First-principles data

compound  symmetry  case  measured  theory  remark  result
BiSb2ScTe6  -  2D form  -  HSE  doubtful  E_vac − E_VBM 5.7 eV
zinc telluride  P6_422, hexagonal  (10-10) slab, 9.9 Å slab  bulk ZnTe (F-43m): band gap 2.26 eV  GGA-PBE  -  computed lowest direct bandgap 1.054 eV
PS3Sn  R-3, rhombohedral  2D form, thickness 1 layer  -  GLLB-SC  -  direction-averaged hole mass m_h (harmonic mean) 0.533 m0
L12 FePd3  -  (111) slab, 6.6 Å slab  -  LDA (VWN)  -  density of states within about 0.2 eV of the Fermi energy 0.972 states/eV per atom; spin polarization ratio near the Fermi energy -48.12 %; largest local magnetic moment (spin contribution) 3.250 μ_B
GaMoSi  P3_212, trigonal  -  -  GGA-PBE  -  C33 414.9 GPa; C44 106.1 GPa
Ge3Ir2Pd3Pt  Pm, monoclinic  -  -  vdW-DF-C09  -  V/N 15 Å³/atom
rock-salt LuS  Fm-3m  (001) surface, 8.0 Å film  -  PET-OMAD-S (machine-learned potential)  -  surface energy 0.3 J/m2
CIn2S  P3m1, trigonal  (11-20) slab, 5.7 Å slab  -  GGA-PBE  -  computed lowest direct bandgap 0.224 eV
GeSe8SiSn2  -  2D form  -  GGA-PBE  -  E_vac − E_VBM 5.7 eV
FeSi-type manganese silicide  -  (001) slab, 4.5 Å slab  -  DFT-LDA  -  density of states within about 0.2 eV of the Fermi energy 0.638 states/eV per atom; spin polarization ratio near the Fermi energy -20.79 %; largest local magnetic moment (spin contribution) 3.206 μ_B
AuPt3  Pm-3m, cubic  (111) slab, 9.3 Å slab  -  GGA-PBE  -  work function 5.6 eV
boron monoarsenide  -  thin (110)-oriented layer, thickness ~14 Å, Sb replacing the outermost As atoms  -  GGA-PBEsol  -  average nearest-neighbor distance 2.057 Å; thickness between the outermost atoms 12.72 Å; separation between a replacement atom and the closest atom in the rest of the thin film 2.182 Å